First-principles data

- Co1 Mn1 O7 Sr3 (I4mm): DFT-r2SCAN (remark: the magnetic order is undecided) net spin moment 0.00 μ_B/atom
- monoclinic rubidium molybdate: DFT-r2SCAN volume 20.2 Å³ per atom [observed: volume 20.24 Å³/atom (diffraction)]
- Br2 C2 Mn3 O6 (P-3): DFT-PBE maximum local magnetic moment 4.19 μB, μ_0M_s 0.22 T, energy gain of the FM state over the most stable alternative spin configuration -30 meV per magnetic atom
- Ba1 O4 Rb1 Ru1 (P4/nmm): DFT-r2SCAN maximum local magnetic moment 1.27 μB, μ_0M_s 0.00 T, energy gain of the FM state over the most stable alternative spin configuration -76 meV per magnetic atom
- rock-salt niobium monocarbide (Fm-3m), compare: mixture: RPBE V_RPBE 11.42 Å³ per atom, RPBE formation energy -0.504 eV/atom [observed: volume 11.16 Å³/atom (diffraction), formation enthalpy -140.6 kJ/mol (fcc, 298 K)]
- delta-aluminium oxyhydroxide (Pmn21): DFT-PBE B0 151 GPa [observed: bulk modulus 162.9 GPa (single crystal, Brillouin scattering)]
- Cu1 N2 Nb1 (C2/m): r²SCAN+rVV10 calculated band gap 0.44 eV [observed: Cu1 N2 Nb1 (R-3m): optical gap 1.3 eV (optical absorption onset)]
- lanthanum cobalt oxide (P-1), substrate: SrTiO3(001): r²SCAN+U ε_misfit on SrTiO3(001) (best simple lattice match) 2.8 %, MCIA on SrTiO3(001) (mismatch ≤ 2%) 153 Å²
- Mn1 O4 Tl2 (P-3m1), double counting: following, kelvin: 600: PBEsol+DMFT at 600 K relative spectral weight of the magnetic ions at the poorer edge of that gap 48 %
- aragonite-type europium orthoborate: DFT-r2SCAN volume 11.3 Å³ per atom [observed: EuBO3 (P-1): volume 11.64 Å³/atom (diffraction)]
- Lu1 O8 Tl3 V2 (P-3m1): r²SCAN+rVV10 formation enthalpy -2.36 eV/atom
- Ca1 Ge3 Rh5 (Cmcm): DFT-r2SCAN volume 17.0 Å³ per atom
- Rh2 Si1 V1 (I4/mmm): DFT-r2SCAN volume 13.1 Å³ per atom
- Ge1 Mn1 Os1 V1 (F-43m): DFT-r2SCAN B0 274 GPa
- Hg2 Na10 O7 (C2): DFT-r2SCAN volume 15.2 Å³ per atom
- Ge1 Sb1 Ti1 (Pnma): DFT-r2SCAN volume 19.0 Å³ per atom [observed: Ge1 Sb1 Ti1 (P4/nmm): volume 18.76 Å³/atom (295 K, diffraction)]